Benchmark for Ca3SiO5 (R3m)

Density
- calculated, r2SCAN meta-GGA: 3.31 g/cm³
- measured: 3.224 g/cm³ (hexagonal)
- measured: 3.139 g/cm³ (hatrurite, 298 K)
- measured: 3.22 g/cm³ (rhombohedral)
- measured: 3.02 g/cm³ (hatrurite, X-ray density)

Volume
- calculated, r2SCAN meta-GGA: 12.73 Å³/atom
- measured: 13.10 Å³/atom (diffraction)

Formation energy
- calculated, r2SCAN meta-GGA: -3.173 eV/atom
- measured: -2929 kJ/mol, or -3.3732 eV/atom (formation enthalpy, hatrurite, 298 K)
- measured: -700.6 kcal/mol, or -3.376 eV/atom (formation enthalpy, hatrurite)